Simulation summary

| Crystal | Symmetry | System | Functional | Remark | Maximum zone-center phonon frequency (no LO-TO splitting) [cm-1] | experiment |
|---|---|---|---|---|---|---|
| LaAgPb | P63mc, No. 186 | - | PET-OMAD-S (machine-learned potential) | without LO-TO splitting | 131 | - |
| CsCl-type CsI | Pm-3m | at 2 GPa | PBEsol | without LO-TO splitting | 79 | CsI (Pm-3m) at ambient pressure: highest zone-centre phonon 63.7 cm⁻¹ (give or take 1.7) |
| Ru5Al3 | P-6m2 | - | PBEsol | without LO-TO splitting | 360 | - |
| Cd3ZnSeTe3 | R3m, No. 160 | - | Stillinger-Weber (force field) | without LO-TO splitting | 287 | - |
| NiAl5 | P-3m1, No. 164 | - | PBEsol | without LO-TO splitting | 340 | - |
| SnSiGe2 | Pmc21, No. 26 | - | r²SCAN | without LO-TO splitting | 390 | - |
| In5Ga2P5As2 | R3m | - | PET-MAD-S 1.6 (machine-learned potential) | without LO-TO splitting | 361 | - |
| NiCuAg3 | Cm, No. 8 | - | EAM (force field) | without LO-TO splitting | 188 | - |